Computed values

At the r2SCAN+U level, Cr5F12 (C222, orthorhombic) shows a volume of 14 Å³/atom. At the r2SCAN+rVV10 level, Mn2YPO (Cmcm, orthorhombic) shows a volume of 15 Å³/atom. According to r²SCAN, Ca2Pd3Ge (R-3m) has a volume of 19 Å³/atom. According to PBE, RhMn (Pbcm, orthorhombic) has a volume of 14 Å³/atom. In the lab, RhMn (Pm-3m) shows a volume of 14.10 Å³/atom (diffraction). According to r²SCAN, AgBiTe2 (silver bismuth telluride) (R-3m, rhombohedral) has a volume of 30 Å³/atom. Experimentally, AgBiTe2 (P-3m1) has a volume of 29.89 Å³/atom (diffraction). According to r²SCAN, PrAg4Zn (P63mc) has a volume of 20 Å³/atom. According to r²SCAN, U2Mo (Fmmm) has a volume of 19 Å³/atom. At the r²SCAN level, SnCu4S5 (I-4m2, tetragonal) shows a volume of 19 Å³/atom. At the r²SCAN level, Li2TiF6 (Fddd) shows a volume of 11 Å³/atom. Experiment gives Li2TiF6 (P42/mnm) a volume of 10.64 Å³/atom (diffraction). At the r2SCAN+rVV10 level, Ba3AsN (Pnma, orthorhombic) shows a volume of 31 Å³/atom. According to PBE, Bi2Ba3Li (I4/mmm, tetragonal) has a volume of 39 Å³/atom. According to r²SCAN, Sn2RhMgBa2 (P4/nmm, tetragonal) has a volume of 31 Å³/atom. At the r²SCAN level, Os2SrB2 (Fddd, orthorhombic) shows a volume of 15 Å³/atom. According to HSEsol, GaBeBS4 (I222, orthorhombic) has a volume of 19 Å³/atom. According to r2SCAN+U, FeCoSiO4 (Imma, orthorhombic) has a volume of 10 Å³/atom. According to r2SCAN+D4, monoclinic antimony triiodide has a volume of 43 Å³/atom. Experimentally, SbI3 (R-3) has a volume of 42.20 Å³/atom (diffraction). According to r²SCAN, SnNiF6 (R-3, rhombohedral) has a volume of 13 Å³/atom. In experiments on it, the volume is 13.18 Å³/atom (diffraction). At the r²SCAN level, Mo6YbS8 (P-1, triclinic) shows a volume of 20 Å³/atom. Experimentally, Mo6YbS8 (R-3) has a volume of 18.36 Å³/atom (diffraction). According to r²SCAN, VTiBa2O6 (Fm-3m, cubic) has a volume of 12 Å³/atom. At the r2SCAN+rVV10 level, SnInCsTe4 (I-4, tetragonal) shows a volume of 41 Å³/atom. At the r²SCAN level, Tl6BaK2 (P63/m, hexagonal) shows a volume of 34 Å³/atom. According to r2SCAN+rVV10, rock-salt CoO (Fm-3m) has a volume of 9 Å³/atom. Experiment gives it a volume of 9.68 Å³/atom (diffraction). According to r²SCAN, FeMn2AgSe4 (I-4, tetragonal) has a volume of 24 Å³/atom. At the r2SCAN+rVV10 level, TlLaCa2 (I-4, tetragonal) shows a volume of 36 Å³/atom.